Calculated properties

orthorhombic CoNiSi2 in Pmn2_1; DFT (PBEsol); calculated band gap: 0.00 eV
β-GaSe in P63/mmc, +2% biaxial strain in the (10-10) plane; HSE06+D3; calculated band gap: 1.90 eV [experiment: unstrained GaSe (P63/mmc): band gap = 2.0 eV]
tetragonal W4Nb3 in I4/mmm; DFT (LDA); calculated band gap: 0.00 eV
cubic Laves phase ScNi2; DFT (r2SCAN); calculated band gap: 0.00 eV
Pt6ZnSb in Fm-3m; hybrid DFT (HSE06); calculated band gap: 0.00 eV
cubic Ca2AuP in Fm-3m; SOGGA11; calculated band gap: 0.37 eV
In6SeS3 in Pm; HISS; calculated band gap: 0.00 eV
tetragonal CsRbAgCl7 in I-4m2; RS-DDH; calculated band gap: 2.10 eV
monoclinic AlZn in Cm; HSE12s+SOC; calculated band gap: 0.00 eV
orthorhombic CuSiO3 in Pmma, [010] axis strained uniaxially by +1.5%; HSE06+D3(BJ) (remark: not the ground state); calculated band gap: 3.85 eV [experiment: unstrained CuSiO3 (dehydrated dioptase, R-3): band gap = 3.52 eV (powder, 300 K, UV-VIS reflectance)]
monoclinic CaSnN2O8 in C2/m; DFT (r2SCAN); calculated band gap: 3.32 eV
BSiPN4 in R3, +1.5% biaxial strain in the (10-10) plane; PBEsol+D3; calculated band gap: 3.84 eV
monoclinic Al2HfN2 in C2/m; HSE06+D3(BJ); calculated band gap: 0.00 eV
tetragonal CuHg2AlSe4 in I-42m; r2SCANh+SOC; calculated band gap: 0.78 eV
tetragonal Cd2Y6Ga3Si in I4mm; HSE12+SOC; calculated band gap: 0.00 eV
tetragonal Pb3SnSeTe3 in P4/mmm; HISS+SOC; calculated band gap: 0.43 eV
tetragonal ordered BeZn0.5Hg0.5S2 in P-42m; hybrid DFT (HSE06); calculated band gap: 2.97 eV
orthorhombic Zr4RhCu in Cmmm, same cell size and shape as Ti4RhCu; r2SCAN+SOC; calculated band gap: 0.00 eV
NaAgPtCl6 in P312; hybrid DFT (HSE06); calculated band gap: 2.55 eV
trigonal CaOsRuO6 in P312; DFT (LDA); calculated band gap: 0.16 eV
TiAgAl2 in Fm-3m; DFT (r2SCAN); calculated band gap: 0.00 eV
BaMg2ZnGa in I4mm; AM05; calculated band gap: 0.00 eV
Pb4SSe3 in R3m; TASK; calculated band gap: 2.02 eV
orthorhombic Ti2HfN3 in Immm; hybrid DFT (HSE06); calculated band gap: 0.00 eV
tetragonal ScPt2Pd in P4/mmm; HSEsol; calculated band gap: 0.00 eV
trigonal Zr2TiNbN4 in P3m1; HISS; calculated band gap: 0.00 eV
InN in F-43m, -4.5% biaxial strain in the (110) plane; HSE12s; calculated band gap: 0.68 eV [experiment: unstrained InN (zincblende, F-43m): band gap = 0.61 eV (direct)]
tetragonal NbNi2Si3 in P-4m2, same cell size and shape as VNi2Si3; DFT (r2SCAN); calculated band gap: 0.00 eV
tetragonal AgInSe2; r2SCAN+SOC; calculated band gap: 0.35 eV [experiment: band gap = 1.2 eV (powder, optical band gap)]
tetragonal TiPd2 in I4/mmm, [100] axis strained uniaxially by +2%; LAK; calculated band gap: 0.00 eV
triclinic CdSc2SeTe3 in P1; DFT (r2SCAN); calculated band gap: 1.75 eV
tetragonal Hf2ZrAg in P4/mmm, same cell size and shape as Hf2NbAg; WC; calculated band gap: 0.00 eV